Simulation summary

tetragonal intermetallic Co2Cu2Al (space group No. 139) | DFT (LDA) | volume per atom: 10.7 Å^3/atom
In3PAs2 (space group P-3m1) | DFT (r2SCAN) | volume per atom: 22.2 Å^3/atom
rhombohedral UO2Cl2 (space group No. 166) | HSE06+D3(BJ) | volume per atom: 19.3 Å^3/atom [experimental value: UO2Cl2 (Pnma): volume = 20.99 Å³/atom (diffraction)]
orthorhombic Mg6S5Se (space group No. 21) | DFT (r2SCAN) | volume per atom: 23.3 Å^3/atom